{"formula": "Yb3YNi4Sb4", "sg": "P-43m", "case": "at 12 GPa", "xc": "DFT-LDA", "remark": "4f levels left out", "theoretical band gap [eV]": 0.00}
{"formula": "Nb4MoN5", "sg": "R-3m", "case": "under 20 GPa", "xc": "r2SCAN meta-GGA", "theoretical band gap [eV]": 0.00}
{"formula": "Li2FeTe2", "sg": "P-4m2", "case": "ε_biax = -0.5% in the (001) plane", "xc": "r2SCAN meta-GGA", "remark": "not the ground state", "theoretical band gap [eV]": 0.00}
{"formula": "PbTiI6", "sg": "R3", "xc": "PBE0", "theoretical band gap [eV]": 2.34}
{"formula": "ordered NiGe0.125Si0.875", "sg": "Pm", "case": "ε_biax = -1.5% in the (100) plane", "xc": "DFT-LDA", "theoretical band gap [eV]": 0.00}
{"formula": "1T-PtS2", "measured": "band gap 0.95 eV (layer-type structure)", "xc": "HSEsol", "theoretical band gap [eV]": 1.14}
{"formula": "GaNbTe4", "sg": "P2/m", "xc": "r2SCAN+D3(BJ)", "theoretical band gap [eV]": 0.00}
{"formula": "Li2O", "sg": "Fm-3m", "case": "ε_biax = +1.2% in the (001) plane", "measured": "unstrained Li2O (Fm-3m): band gap 8.0 eV", "xc": "PBE0@PBE", "theoretical band gap [eV]": 7.20}
{"formula": "skutterudite IrSb3", "xc": "vdW-DF-cx", "remark": "doubtful: the gap is so narrow that the bands may be crossed or inverted", "theoretical band gap [eV]": 0.14}
{"formula": "In3GaTe4", "sg": "I422", "xc": "r2SCAN meta-GGA", "theoretical band gap [eV]": 0.30}
{"formula": "zinc-blende CdSe", "sg": "F-43m", "case": "+0.75% biaxial strain in the (111) plane", "measured": "unstrained CdSe (sphalerite, F-43m): band gap 1.7 eV (300 K, direct)", "xc": "GW (G0W0 from PBE)", "theoretical band gap [eV]": 1.20}
{"formula": "KBiHf2O6", "sg": "Amm2", "case": "ε_biax = +1.6% in the (001) plane", "xc": "MS2", "theoretical band gap [eV]": 3.49}
{"formula": "2H-GaP", "case": "with the lattice vectors of AlP", "measured": "GaP (P63mc): band gap 2.19 eV (nanostructure, film, 10 K, photoluminescence excitation)", "xc": "r2SCAN+D4", "theoretical band gap [eV]": 1.69}
{"formula": "HgPb", "sg": "R-3m", "case": "on the lattice of HgIn", "xc": "DFT (PBE)", "theoretical band gap [eV]": 0.00}
{"formula": "SnSi2C3", "sg": "Cmc21", "xc": "GLLB-SC", "theoretical band gap [eV]": 3.92}
{"formula": "Cd2ZnS2Se", "sg": "P3m1", "xc": "HSE06 hybrid DFT", "theoretical band gap [eV]": 1.64}
{"formula": "ZnSnO3", "sg": "R32", "case": "with the lattice vectors of CdSnO3", "measured": "unstrained ZnSnO3 (R-3): band gap 3.7 eV (powder, optical absorption)", "xc": "HSE06@PBE", "theoretical band gap [eV]": 2.11}
{"formula": "RbKHgO2", "sg": "I4mm", "case": "uniaxial strain ε = +1.2% along [001]", "xc": "MS2", "theoretical band gap [eV]": 2.40}
{"formula": "ordered Cd0.5Zn0.5Te", "sg": "Pmn21", "xc": "HSE06@PBE", "theoretical band gap [eV]": 1.61}
{"formula": "GeTi2O6", "sg": "C2", "xc": "DFT (PBE)", "theoretical band gap [eV]": 3.64}
{"formula": "Li2TaSbO6", "sg": "R-3", "xc": "PBE0@PBE", "theoretical band gap [eV]": 5.69}
{"formula": "AgCuCl2", "sg": "P3m1", "xc": "HSEsol", "theoretical band gap [eV]": 1.94}
{"formula": "InS", "case": "atomically thin sheet", "xc": "WC", "theoretical band gap [eV]": 2.05}
{"formula": "In2AlP2As", "sg": "P3m1", "case": "under 1 GPa", "xc": "HSE06@PBE", "theoretical band gap [eV]": 1.61}